InAl2As2Sb (space group Imm2), (010) surface, 4.2 Å film; PBEsol; calculated E_g: 0.97 eV
Ba₂OS (space group P3m1); PBE; calculated lowest direct band-gap energy E_dir: 2.727 eV
C49 zirconium disilicide(110) surface, film thickness 14.3 Å; LDA; density of states N(E) averaged over approximately E_F ± 0.2 eV: 0.352 states/eV per atom
CaNi2Si (space group P63/mmc), (10-10) surface, 3.4 Å film; PBEsol; electron work function: 3.80 eV
InAu₃O₂ (space group Pmma); PW91; calculated E_g: 0.00 eV
TaWO₄(100) surface (space group Cmmm), film thickness 3.5 Å; PBEsol; electron work function: 6.12 eV
W₂MoSi₅Ge (space group P1); PBE; crystallographic density D_x: 8.983 g/cm3; mean nearest-neighbour distance: 2.572 Å; cell length a: 4.650 Å; lattice parameter b: 4.654 Å; lattice parameter c: 6.666 Å; average distance from Si to its 10 nearest neighbors: 2.648 Å
Zr3VO8 (space group Immm); PET-OMat-S (machine-learned potential); cell volume per atom: 12.4 Å³/atom
ZrTa2Ga9 (space group C2/m), (100) surface, 6.9 Å film; LDA; electron work function: 4.38 eV
magnesium sulfide(101̄0) surface (space group P6₃mc), film thickness 10.5 Å; MACE-MPA-0+D3(BJ) (machine-learned potential); surface energy γ: 1.08 J/m²
InAl₂N₃(112̄0) surface (space group P3m1), film thickness 4.9 Å; PBE; VBM depth below vacuum: 4.98 eV
Pd4GeSi (space group C2/m), (100) surface, 9.9 Å film; PET-OMAD-S (machine-learned potential) (remark: doubtful); surface energy γ: 1.15 J/m²
Zr3Se2S4 (space group P-1), sheet, 2 layers; LDA; VBM depth below vacuum: 6.29 eV
TaNbO₅ (space group Pmc2₁), neutral antisite tantalum on the niobium sublattice, pure-element reservoirs, 28-atom supercell; MS2 (remark: doubtful: it includes the strain energy of another functional's geometry); E_f: -0.30 eV
MgCdAsCl (space group P3m1), (11-20) surface, 4.4 Å film; PBEsol+D3 (remark: doubtful: it includes the strain energy of another functional's geometry); surface energy γ: 0.40 J/m²
SnMoSe₄ (space group P6̄m2), arsenic substitutional on selenium (next to 3 Mo), substitution level 1/16; rev-vdW-DF2; substitution energy E_sub: 0.96 eV
GeSi₃O₈ (space group Pmmm), neutral oxygen vacancy (site 3 of 4), pure-element reservoirs, 36-atom supercell; SevenNet-0 (machine-learned potential); E_f: 4.82 eV
BeZnO₂ (space group P3m1); PBE; cell volume per atom: 9.5 Å³/atom
Ti3SiO8 (space group Immm); PBE (remark: doubtful: it includes the strain energy of another functional's geometry); ΔE_f: -2.83 eV atom⁻¹
BiSb₃Se₃Te₃ (space group Cm), sheet, 1L nanosheet; rev-vdW-DF2; VBM depth below vacuum: 5.38 eV
strontium hydride (space group Fm3̄m); WC; cell volume per atom: 16.0 Å³/atom [measured: SrH2 (Pnma): volume = 14.93 Å³/atom (293 K, diffraction)]
Al₃GaSb₄ (space group P4̄3m), neutral antisite antimony on the aluminum sublattice, 32 atoms/cell; PBE; calculated max. energy gap near E_F: 0.237 eV; calculated energy separation between the highest filled and lowest empty states: 0.000 eV
Li₂TaNbO₆ (space group R3); WC; calculated E_g: 4.18 eV
rock-salt cesium fluoride (space group Fm3̄m); HSE06@PBE; calculated max. energy gap near E_F: 7.373 eV; calculated energy separation between the highest filled and lowest empty states: 7.373 eV [measured: band gap = 10.0 eV]